Simulation summary

When a (100) slab of calcium rhodium antimonide (Ca2Rh2Sb) (space group C2/c) (14.4 Å thick layer) is calculated with r2SCAN meta-GGA, the work function is 3.30 eV.

When a neutral sodium antisite on the calcium site (Na(Ca)) in sodium calcium lutetium hydride (NaCaLuH6) (space group P-6) (54-atom host supercell, chemical potentials taken from the elemental phases) is calculated with MACE-MPA-0 (machine-learned potential), the formation energy is 1.44 eV.

When a neutral cobalt-site vacancy (V(Co)) in intermetallic Co2Pt5Ni5 (space group C2/m) (36-atom host supercell, chemical potentials taken from the elemental phases) is calculated with optPBE-vdW (remark: doubtful: it includes the strain energy of another functional's geometry), the formation energy is 1.25 eV.

We ran r2SCAN meta-GGA on a (100)-oriented intermetallic BaSr2Pd2 surface (space group Cmc2_1) (6.7 Å thick layer) and found that its work function is 2.45 eV.

We ran r2SCAN meta-GGA on CsUTiTe5 (space group Pmma) and found that its volume is 35.1 Å³ per atom.

We ran HSE06 hybrid DFT on an iridium substitutional on rhodium (Ir(Rh)) in intermetallic MgZrRh (space group Pnma) (1/8 substitution) and found that its density of states within about 0.4 eV of the Fermi level is 0.485 states/eV per atom.

When a phosphorus substitutional on sulfur (P(S)) (site 2 of 4) in Hf4S4SeTe3 (space group P3m1) (1/12 substitution) is calculated with rVV10, the density of states within about 0.4 eV of the Fermi level is 0.263 states/eV per atom.

When intermetallic Fe4Co8In3Ga (space group Pm-3m) is calculated with PBEsol+DMFT, the largest lasting moment of a d shell in the paramagnet is 2.709 μB and the largest instantaneous moment of a d shell is 2.871 μB.

We ran r2SCAN-L on Co3SiGe (space group Cm) and found that its theoretical band gap is 0.00 eV.

We ran PET-OMat-S (machine-learned potential) on molybdenum cobalt nickel silicide (Mo2CoNiSi2) (space group R3m) and found that its formation energy is -0.08 eV per atom.

We ran r2SCAN meta-GGA on lanthanum yttrium scandium oxide (LaYSc2O8) (space group Cm) and found that its mean distance from Y to its 7 nearest neighbours is 2.326 Å and its mean distance from La to its 7 nearest neighbours is 2.414 Å.

When a (110) slab of copper aluminum germanide (CuAlGe) (space group F-43m) (10.1 Å thick layer) is calculated with HSE06 hybrid DFT, the density of states within about 0.2 eV of the Fermi level is 0.275 states/eV per atom.

When the (110) surface of NbNi (space group P4/mmm) (9.6 Å film) is calculated with v2-sregTM, the work function is 4.14 eV.

When scandium tantalum niobium oxide (Sc2TaNbO8) (space group Immm) is calculated with DFT (PBEsol), the hole mass (harmonic mean over directions) is 2.087 m_e, the shear modulus (Hill average) is 93.97 GPa, the Young's modulus (Hill average) is 243.9 GPa, the highest zone-centre vibration of the computed cell is 806.3 cm⁻¹, the Poisson's ratio (Hill average) is 0.298 and the longitudinal speed of sound in a polycrystal is 7.523 km/s.

When a (110)-oriented AgBSe2 surface (space group I-42d) (10.0 Å thick layer) is calculated with HSE06 hybrid DFT, the surface energy is 0.14 J/m².

When a (100)-oriented intermetallic SrNiGa3 surface (space group I4mm) (6.4 Å thick layer) is calculated with r2SCAN+rVV10, the surface energy is 1.18 J/m².

We ran HSE06 hybrid DFT on H8N2ClF (space group F-43m) (remark: doubtful: the cell and its end members may not have kept one structure) and found that its energy of mixing from H4NF and H4NCl in the P-43m structure is 39.23 meV/atom.

When a neutral Cu vacancy in NbCo4Cu (space group F-43m) (24-atom cell) is calculated with r2SCAN+rVV10 (remark: doubtful), the net spin moment of the cell is 21.62 μB.

When a (001) slab of strontium osmium oxide (SrOsO3) (space group C2/m) (12.3 Å thick layer) is calculated with DFT-LDA, the electron affinity is 3.95 eV.

When Sn2LaBi3Pb2O12 (space group R3) is calculated with WC (remark: doubtful: it includes the strain energy of another functional's geometry), the energy of mixing from SnBi2PbO6 and SnLa2PbO6 in the R3 structure is -0.863 meV/atom.

We ran GAM on a hafnium substitutional on scandium (Hf(Sc)) (next to 5 Sb and 1 Te) in Sc4Sb3Te (space group Cmmm) (1/16 substitution) and found that its density of states within about 0.4 eV of the Fermi level is 0.404 states/eV per atom.

We ran HSE06 hybrid DFT on SnTi2ZrZn2O10 (space group Cm) and found that its mean distance from Ti to its 6 nearest neighbours is 1.987 Å and its mean distance from Sn to its 6 nearest neighbours is 2.052 Å.

When Zn substituting for Fe in FeCo8Ni (space group Pm) (1 in 4) is calculated with DFT (PBEsol), the substitution energy is -0.07 eV.

We ran r2SCAN+D3(BJ) on a neutral oxygen-site vacancy (V(O)) in barium cuprate (space group P3_121) (36 atoms per supercell) and found that its density of states within about 0.4 eV of the Fermi level is 0.504 states/eV per atom.

When a (100)-oriented intermetallic W3Al8 surface (space group C2/m) (8.9 Å thick layer) is calculated with HSE06 hybrid DFT, the work function is 4.15 eV.

We ran PET-OMat-S (machine-learned potential) on intermetallic TaMo10 (space group C2/m) and found that its formation energy is -0.05 eV per atom.

When VCo3 (P6/mmm) is measured, the volume is 11.21 Å³/atom (diffraction). When intermetallic VCo3 (space group R-3m) is calculated with MEAM (force field), the volume is 11.2 Å³ per atom.

We ran DFT (PBEsol) on a neutral palladium-site vacancy (V(Pd)) (next to 4 Nb and 8 Pd) in intermetallic Nb4Pd5 (space group I4/mmm) (27 atoms per supercell) and found that its density of states within about 0.4 eV of the Fermi level is 0.858 states/eV per atom.

We ran HSE06 hybrid DFT on a (11-20)-oriented SnTa4C2P surface (space group P-6m2) (8.1 Å thick layer) and found that its density of states within about 0.2 eV of the Fermi level is 0.367 states/eV per atom.

When a neutral selenium antisite on the sulfur site (Se(S)) (site 2 of 2) in Mg3S2Se (space group Cc) (72 atoms per supercell) is calculated with HSE06 hybrid DFT, the theoretical widest gap near the Fermi level is 4.080 eV and the theoretical gap between filled and empty levels is 4.080 eV.

When intermetallic CrAl2 (space group I4_1/amd) is calculated with MACE-MPA-0 (machine-learned potential), the lowest optical phonon at the zone centre (negative if imaginary) is 103.2 cm⁻¹.

We ran r2SCAN meta-GGA on ScNi2Zn10 (space group P-1) and found that its density of states within about 0.4 eV of the Fermi level is 0.407 states/eV per atom.